Computed values

[TASK] wurtzite SiC, -0.5% [11-20] uniaxial strain: theoretical smallest direct gap = 5.079 eV [experimental value: unstrained SiC (cubic, F-43m): smallest direct gap 6.0 eV (300 K)]
[HSE06 hybrid DFT] cubic Cs2HfBr6: theoretical smallest direct gap = 4.515 eV
[HSE06 hybrid DFT] PdTeO3 in P21/m, -1% (001) biaxial strain: theoretical smallest direct gap = 2.357 eV
[PBEsol+D3(BJ)] coesite (SiO2), +1% biaxial strain parallel to (010), zero out-of-plane strain: theoretical smallest direct gap = 5.780 eV [experimental value: unstrained SiO2 (P42/mnm): optical gap 8.75 eV (single crystal, 290 K, optical absorption threshold)]
[HSE06 hybrid DFT] CdO in R3m: theoretical smallest direct gap = 1.068 eV [experimental value: CdO (rocksalt, Fm-3m): smallest direct gap 2.35 eV (direct optical gap)]
[SCAN0] ordered Mo0.25W0.75O3 in Pm, +0.8% (001) biaxial strain: theoretical smallest direct gap = 3.335 eV
[evGW@r²SCAN] BaSbO3 in R-3: theoretical smallest direct gap = 3.174 eV [experimental value: BaSbO3 (breathing-distorted cubic perovskite, Fm-3m): smallest direct gap 2.54 eV (powder, 300 K, diffuse reflectance spectroscopy)]
[HSE06 hybrid DFT] Li2AgAuTiS4 in I222: theoretical smallest direct gap = 2.466 eV
[HSE06 hybrid DFT] NaBiHf2O6 in R3: theoretical smallest direct gap = 4.499 eV
[HSEsol] ZrFeRhGa in F-43m, +0.75% (001) biaxial strain (remark: doubtful): theoretical smallest direct gap = 0.721 eV
[HSE06 hybrid DFT] HgTe in P3221: theoretical smallest direct gap = 1.503 eV [experimental value: HgTe (zincblende, F-43m): band gap 0.0 eV (298 K, zero-gap, direct)]
[BLYP] LiNbO3-type ZnSnO3 in R3c, +2% biaxial strain in the (11-20) plane: theoretical smallest direct gap = 0.688 eV [experimental value: unstrained ZnSnO3 (R3c): band gap 3.4 eV]
[HSE06 hybrid DFT] Ga4PAsSb2 in Pmm2, -1.5% [010] uniaxial strain: theoretical smallest direct gap = 0.658 eV, energy relative to the unstrained cell = 1.990 meV/atom, uniaxial stress, positive in tension = -1.704 GPa
[MVS] Cs3Ag3Sb2 in R-3m: theoretical smallest direct gap = 1.859 eV
[LAK] alpha-GeS: theoretical smallest direct gap = 1.508 eV [experimental value: smallest direct gap 1.6 eV (single crystal, room-temperature absorption)]
[Hartree-Fock] BTe in P-3m1: theoretical smallest direct gap = 9.023 eV
[DD-r²SCANH] CaAgRhH6 in F-43m: theoretical smallest direct gap = 5.172 eV
[HSE06 hybrid DFT] NaAlSbH in P63mc, lattice parameters set to NaAlAsH values: theoretical smallest direct gap = 3.304 eV
[optB88-vdW] BaHOI in P63mc: theoretical smallest direct gap = 3.896 eV
[HSE06 hybrid DFT] Cd2Ge2AsP3 in C2: theoretical smallest direct gap = 1.355 eV
[DFT-LDA] NaBO2 in C2/c: theoretical smallest direct gap = 4.822 eV
[HSE06 hybrid DFT] NaCaLaBr6 in P3: theoretical smallest direct gap = 5.033 eV
[HSE06 hybrid DFT] HfZrSi2O8 in I-4, +2.4% (001) biaxial strain: theoretical smallest direct gap = 6.033 eV
[HSE06 hybrid DFT] BeZn3Te4 in P-43m, +3% biaxial strain in the (001) plane: theoretical smallest direct gap = 2.396 eV
[HSE12] NaZn2GaO4 in I-42m, +2% biaxial strain parallel to (110), zero out-of-plane strain: theoretical smallest direct gap = 3.721 eV
[HSE06 hybrid DFT] InGaAlAs3 in Cm: theoretical smallest direct gap = 1.360 eV, hole mass (harmonic mean over directions) = 0.180 m_e
[GLLB-SC] BaPbS2 in Pm: theoretical smallest direct gap = 2.420 eV
[GGA-PBEsol] CaMg3H4As4 in P2: theoretical smallest direct gap = 0.877 eV
[B3PW91] chalcopyrite AgInS2 in I-42d, -1.5% (001) biaxial strain: theoretical smallest direct gap = 1.769 eV [experimental value: unstrained AgInS2 (chalcopyrite, I-42d): band gap 1.9 eV]
[vdW-DF-cx] ScAlSe2O6F2 in Pm: theoretical smallest direct gap = 3.845 eV
[GW (G0W0 from r²SCAN)] NiAs-type MgTe in P63/mmc, +1% biaxial strain in the (0001) plane: theoretical smallest direct gap = 3.029 eV [experimental value: unstrained MgTe (F-43m): band gap 3.6 eV]
[HSE06 hybrid DFT] Au2Al2SSe3 in C2: theoretical smallest direct gap = 3.027 eV